Computed values

According to r2SCAN meta-GGA, Y3SbTe2 (P-3m1, trigonal) has a phonon-limited basal-plane resistivity at 300 K of 36.30 μΩ·cm, a phonon-induced electrical resistivity in the c direction at 300 K of 33.72 μΩ·cm, an electron-phonon coupling constant λ of 0.531 and a mean free path le of conduction electrons at 300 K of 4.702 nm. According to r2SCAN meta-GGA, CaPtP (I41md) has a phonon-limited basal-plane resistivity at 300 K of 29.64 μΩ·cm, a phonon-induced electrical resistivity in the c direction at 300 K of 32.08 μΩ·cm, an electron-phonon coupling constant λ of 0.439 and a mean free path le of conduction electrons at 300 K of 6.611 nm. According to r2SCAN meta-GGA, intermetallic MgTiPt6 (P4/mmm, tetragonal) has a phonon-limited basal-plane resistivity at 300 K of 17.51 μΩ·cm, a phonon-induced electrical resistivity in the c direction at 300 K of 22.17 μΩ·cm, an electron-phonon coupling constant λ of 0.319 and a mean free path le of conduction electrons at 300 K of 7.320 nm. According to r2SCAN meta-GGA, YAu2Al3 (P6/mmm) has a phonon-limited basal-plane resistivity at 300 K of 15.43 μΩ·cm, a phonon-induced electrical resistivity in the c direction at 300 K of 13.58 μΩ·cm, an electron-phonon coupling constant λ of 0.402 and a mean free path le of conduction electrons at 300 K of 12.07 nm. According to r2SCAN meta-GGA, calcium scandium sulfide (CaScS2) (R-3m, rhombohedral) has a phonon-limited basal-plane resistivity at 300 K of 21.90 μΩ·cm, a phonon-induced electrical resistivity in the c direction at 300 K of 29.91 μΩ·cm, an electron-phonon coupling constant λ of 0.310 and a mean free path le of conduction electrons at 300 K of 6.819 nm. At the DFT (PBEsol) level, Ti4InO2S (P-6m2, hexagonal) (at the lattice parameters of Ti4InN2S) (remark: doubtful) shows a phonon-limited basal-plane resistivity at 300 K of 87.43 μΩ·cm, a phonon-induced electrical resistivity in the c direction at 300 K of 153.4 μΩ·cm, an electron-phonon coupling constant λ of 1.279 and a mean free path le of conduction electrons at 300 K of 1.264 nm. According to r2SCAN meta-GGA, intermetallic ZrTi2Ru (P4mm, tetragonal) has a phonon-limited basal-plane resistivity at 300 K of 59.44 μΩ·cm, a phonon-induced electrical resistivity in the c direction at 300 K of 118.6 μΩ·cm, an electron-phonon coupling constant λ of 1.346 and a mean free path le of conduction electrons at 300 K of 1.629 nm. When V2CAl (P63/mmc) is measured, the resistivity is 25 μΩ cm (300 K). According to r2SCAN meta-GGA, V2CAl (R-3m, rhombohedral) has a phonon-limited basal-plane resistivity at 300 K of 43.20 μΩ·cm, a phonon-induced electrical resistivity in the c direction at 300 K of 51.01 μΩ·cm, an electron-phonon coupling constant λ of 0.690 and a mean free path le of conduction electrons at 300 K of 2.618 nm. According to r2SCAN meta-GGA, CaAu2Al (P63/mmc) has a phonon-limited basal-plane resistivity at 300 K of 10.84 μΩ·cm, a phonon-induced electrical resistivity in the c direction at 300 K of 39.16 μΩ·cm, an electron-phonon coupling constant λ of 0.389 and a mean free path le of conduction electrons at 300 K of 10.51 nm. At the DFT (PBEsol) level, intermetallic Mg2NiCu3 (R-3m, rhombohedral) (at the lattice parameters of Mg2IrCu3) shows a phonon-limited basal-plane resistivity at 300 K of 5.686 μΩ·cm, a phonon-induced electrical resistivity in the c direction at 300 K of 16.91 μΩ·cm, an electron-phonon coupling constant λ of 0.167 and a mean free path le of conduction electrons at 300 K of 19.45 nm. At the r2SCAN meta-GGA level, ZrHfGe2Sb2 (P4mm, tetragonal) (at the lattice parameters of ZrNbGe2Sb2) shows a phonon-limited basal-plane resistivity at 300 K of 14.31 μΩ·cm, a phonon-induced electrical resistivity in the c direction at 300 K of 58.53 μΩ·cm, an electron-phonon coupling constant λ of 0.331 and a mean free path le of conduction electrons at 300 K of 10.31 nm. At the r2SCAN meta-GGA level, HfZrCSe (P-6m2, hexagonal) shows a phonon-limited basal-plane resistivity at 300 K of 14.63 μΩ·cm, a phonon-induced electrical resistivity in the c direction at 300 K of 31.98 μΩ·cm, an electron-phonon coupling constant λ of 0.160 and a mean free path le of conduction electrons at 300 K of 20.37 nm.